According to r2SCAN+rVV10, KTiO3 in P4mm has a volume per atom of 14.6 Å^3/atom.
According to GGA-PBEsol, rhombohedral GdZnPO in R-3m (+1% uniaxial strain along [1-100]) has a net magnetization of 1.75 Bohr magnetons per atom.
According to rigid-ion Morse (force field), orthorhombic SnSi$_{3}$O$_{8}$ in Immm (-1.5% biaxial strain in the (010) plane) has an energy relative to the unstrained structure of 6.775 meV per atom and an average in-plane normal stress (+ tensile, − compressive) of -7.987 GPa.
According to PET-MAD-S 1.6 (machine-learned potential), rhombohedral Ag$_{2}$I$_{3}$ in R-3c has an incompressibility of 31 GPa.
At the GGA-PBE level, wurtzite magnesium telluride (-3% biaxial strain in the (10-10) plane) shows a c-axis lattice parameter of 7.274 Å, a ρ of 3.774 g cm⁻³, a mean nearest-neighbour (NN) spacing of 2.786 Å, a shortest Te–neighbor distance in the first coordination shell of 2.786 Å, a longest center-to-vertex distance in the Te coordination polyhedron of 2.810 Å and a strain perpendicular to the (10-10) plane of 3.064 %. When unstrained MgTe (wurtzite, P63mc) is measured, a = 4.53, c = 7.34 Å and the density is 3.85 g/cm³.
At the PET-OMAD-S (machine-learned potential) level, ilmenite-type lithium niobate in R-3 (-0.75% biaxial strain in the (0001) plane) shows a volume per atom of 10.9 Å^3/atom. Measurements on unstrained LiNbO3 (R-3) find a volume of 11.26 Å³/atom (diffraction).
According to LDA, MgCd3Zn3Se7 in R3m has an electron effective mass of 0.09 m0.
According to GGA-PBE, cubic AuAg in Pm-3m has a ΔH$_{f}$ of -0.02 eV/atom. As measured, Ag0.5Au0.5 (alloy, Fm-3m) has a formation enthalpy of -0.95 kcal/mol (solid solution).
At the AM05 level, trigonal InAlN$_{2}$ in P3m1 (remark: doubtful) shows a ⟨ε$_{∞}$⟩ of 6.497 and a direction-averaged n(0) of 2.549.
According to GGA-PBE, trigonal Hg$_{2}$SSe in P3m1 has a volume per atom of 29.1 Å^3/atom.
At the MACE-MPA-0 (machine-learned potential) level, monoclinic Fe$_{3}$Ni$_{3}$Se$_{8}$ in C2/m (-3% biaxial strain in the (001) plane) shows an energy relative to the unstrained structure of 11.73 meV per atom and an average in-plane normal stress (+ tensile, − compressive) of -3.940 GPa.
According to PBE+D3(BJ), orthorhombic Al$_{3}$B$_{3}$N$_{4}$As$_{2}$ in Amm2 (on the lattice of Al3B3N4P2) has a mean nearest-neighbour (NN) spacing of 1.612 Å and an As-site bond length averaged over the 2 nearest neighbours of 1.897 Å.
According to GGA-PBEsol, rhombohedral silver bismuth sulfide in R-3m (+3.6% uniaxial strain along [11-20], other dimensions held) has a min. optical phonon freq. at Γ (imag. as negative) of 51.45 cm^-1.
At the PBE+U level, monoclinic SrV$_{4}$O$_{8}$ in C2/m shows a ΔH$_{f}$ of -2.63 eV/atom.
According to PET-OMat-S (machine-learned potential), In3GaN4 in P3m1 (+1.5% biaxial strain in the (0001) plane) has an energy relative to the unstrained structure of 5.126 meV per atom and an average in-plane normal stress (+ tensile, − compressive) of 3.596 GPa.
At the GGA-PBE level, monoclinic Ag$_{7}$CuNi$_{4}$Sn$_{4}$ in Pm (-1% biaxial strain in the (010) plane) shows a longest center-to-vertex distance in the Ag coordination polyhedron of 3.131 Å and a strain perpendicular to the (010) plane of 1.029 %.
According to MS2, purple plague (AuAl2) in Fm-3m (at 16 GPa) has a volume per atom of 16.3 Å^3/atom. As measured, AuAl2 (Fm-3m) at ambient pressure has a volume of 18.00 Å³/atom (diffraction).
According to revTPSS, Na2TaNbO6 in P4/mmm has a theoretical minimum direct band gap of 2.073 eV.
At the GGA-PBE level, monoclinic NaLiMo$_{2}$O$_{4}$ in C2/m (+1.6% biaxial strain in the (100) plane) shows a DOS near E$_{F}$ (about ±0.2 eV) of 0.120 states/eV per atom.
According to AM05, hexagonal La$_{7}$Rh$_{3}$ in P6$_{3}$mc (remark: doubtful: it includes the strain energy of another functional's geometry) has a ΔH$_{f}$ of -0.45 eV/atom.
According to LDA, Pb4NF4Cl in Cm has an electron effective mass of 0.68 m0.
According to optB88-vdW, trigonal Hg$_{3}$SeTe$_{2}$ in P3m1 has a theoretical energy band gap of 0.00 eV.
According to GGA-PBE, orthorhombic Ca$_{2}$Fe$_{2}$ZnSn$_{6}$ in Cmcm has a maximum local spin moment of 2.460 μB.
At the GGA-PBE level, AuCu3-type YTl$_{3}$ in Pm-3m shows a volume per atom of 27.3 Å^3/atom. In the lab, it shows a volume of 25.71 Å³/atom (diffraction).